DFT results

Crystal  Space group  Case  Functional  Remark  Result  measured
tetragonal AlB4N5  I-4, No. 82  pressure: 4 GPa  PBEsol+D3(BJ)  -  calculated bandgap 3.8 eV  -
cubic Ba2O6SSr  Fm-3m, No. 225  pressure: 4.5 GPa  DFT-PBEsol  -  calculated bandgap 4.0 eV  -
orthorhombic AgCNSe  Pnnm, No. 58  in the unit cell of AgCNS  DFT-HSE06  -  calculated bandgap 3.1 eV  -
tetragonal CaAl2Se4 (calcium aluminum selenide)  I-4, No. 82  -  DFT-HSE06  -  ΔEf -1.3 eV per atom  -
Mg2AlNbO6  Fm-3m  -  DFT-HSE06  -  volume 11 Å³ per atom  -
trigonal Sr2SnSe3 (strontium tin selenide)  P-3m1, No. 164  -  MACE-MPA-0 (machine-learned potential)  -  ΔEf -1.5 eV per atom  -
monoclinic CdMgSSe2Zn  Cc, No. 9  +1.5% strain along the [010] axis, no transverse cell relaxation  DFT-HSE06  -  calculated smallest valence-to-conduction band gap at the same k-point 2.590 eV  -
Pb3ZnSn2Te6  Amm2  -  DFT-PBEsol  -  wavenumber of the lowest-lying optical phonon at the Brillouin zone centre (negative if imaginary) -87.44 1/cm  -
cubic Ra2LaFeO6 (radium lanthanum iron oxide)  Fm-3m, No. 225  -  DFT-HSE06  not the ground state  net magnetic moment μ 0.3 Bohr magnetons per atom  -
cubic intermetallic ScZrRhCu  F-43m, No. 216  -  PET-OMAD-S (machine-learned potential)  -  wavenumber of the lowest-lying optical phonon at the Brillouin zone centre (negative if imaginary) 74.89 1/cm  -
rhombohedral CuAl2Ga3O8 (copper aluminum gallium oxide)  R3m, No. 160  -  DFT-r2SCAN  -  volumetric mass density 5.464 g/cm^3; mean nearest-neighbour distance 1.888 Å; a-axis lattice constant 5.833 Å; unit cell dimension c 14.07 Å; avg. distance from Ga to its 4 NNs 1.962 Å; avg. distance from Al to its 4 NNs 1.878 Å  -
rhombohedral Li3NbS3Te  R3m, No. 160  (0001)-plane biaxial strain: +2%  PET-OMat-S (machine-learned potential)  -  ΔE vs. the undeformed cell 1.171 meV/atom; mean biaxial stress (tension positive) 0.306 GPa  -
hexagonal ZrPtGe (zirconium platinum germanide)  P6_3mc, No. 186  -  PET-OMat-S (machine-learned potential)  -  volume 18 Å³ per atom  ZrPtGe (Pnma): volume = 16.91 Å³/atom (295 K, diffraction)
tetragonal intermetallic Au3Cd2  I4/mmm, No. 139  -  PET-OMAD-S (machine-learned potential)  doubtful: it relaxed to a cell whose proportions differ from the given one's by over 8%  ΔEf -0.1 eV per atom  -
tetragonal intermetallic V2MoCu  P4/mmm, No. 123  -  DFT-PBEsol  -  wavenumber of the lowest-lying optical phonon at the Brillouin zone centre (negative if imaginary) 157.4 1/cm  -
orthorhombic intermetallic CuAl7  Cmmm, No. 65  -  EAM (force field)  -  volume 16 Å³ per atom  -